Calculated properties

According to rev-vdW-DF2, W_Mo in 2H-MoTe₂ in No. 194 (+1% (0001) epitaxial strain, dopant fraction 1/8) has a theoretical widest gap near the Fermi level of 0.667 eV and a theoretical gap between filled and empty levels of 0.667 eV. Experimentally, undoped MoTe2 (2H hexagonal, P63/mmc) has a band gap of 0.83 eV.